Formula & Symmetry & System & Method & Remark & Formation energy per atom [eV per atom] & experiment \\
\hline
tetragonal ReGa₃ & P4₂/mnm & - & PBEsol & - & -0.08 & - \\
In3AlN3Sb & Pm & - & PET-OMat-S (machine-learned potential) & - & -0.13 & - \\
Pd2NiSi6 & I4/mmm & - & PBEsol & - & -0.34 & - \\
orthorhombic Rb₂OsCl₃Br₃ & Fmm2 & - & PBEsol & - & -1.15 & - \\
hexagonal WReTe₄ & P6̄m2 & - & rev-vdW-DF2 & - & 0.09 & - \\
monoclinic ordered Ta₀.₅Nb₀.₅N & C2 & - & PBE & - & -1.14 & - \\
orthorhombic W₃VSi₅ & Imm2 & - & SevenNet-0 (machine-learned potential) & - & -0.39 & - \\
trigonal AgBiSe₂ & P3m1 & - & vdW-DF-C09 & doubtful: it includes the strain energy of another functional's geometry & -0.05 & AgBiSe2 (P-3m1): formation enthalpy = -94.1 kJ/mol (298 K, EMF) \\
monoclinic Sn₂Pb₄Se₃Te₃ & Cm & - & LAK & doubtful: it includes the strain energy of another functional's geometry & -0.41 & - \\
trigonal SnWS₃Se & P3m1 & - & rVV10 & - & -0.38 & - \\
tetragonal AgCuMnF₆ & P4₂nm & - & PBE+U & - & -2.10 & - \\
BaSrZr2O6 & I-42m & - & SevenNet-l3i5 (machine-learned potential) & - & -3.23 & - \\
rhombohedral KNbO₃ & R3̄ & - & PBEsol & - & -2.60 & KNbO3 (orthorhombic perovskite, Amm2): formation enthalpy = -1336 kJ/mol (powder, 298 K, oxide melt solution calorimetry with thermochemical cycle) \\
cubic BaSrNiAsO₆ & F4̄3m & - & PBEsol & - & -1.86 & - \\
tetragonal HfNb₅CN₅ & P4mm & - & PET-OMat-S (machine-learned potential) & - & -1.05 & - \\
BiSbS₃ & - & isolated sheet & PBE+D3 & - & -0.31 & - \\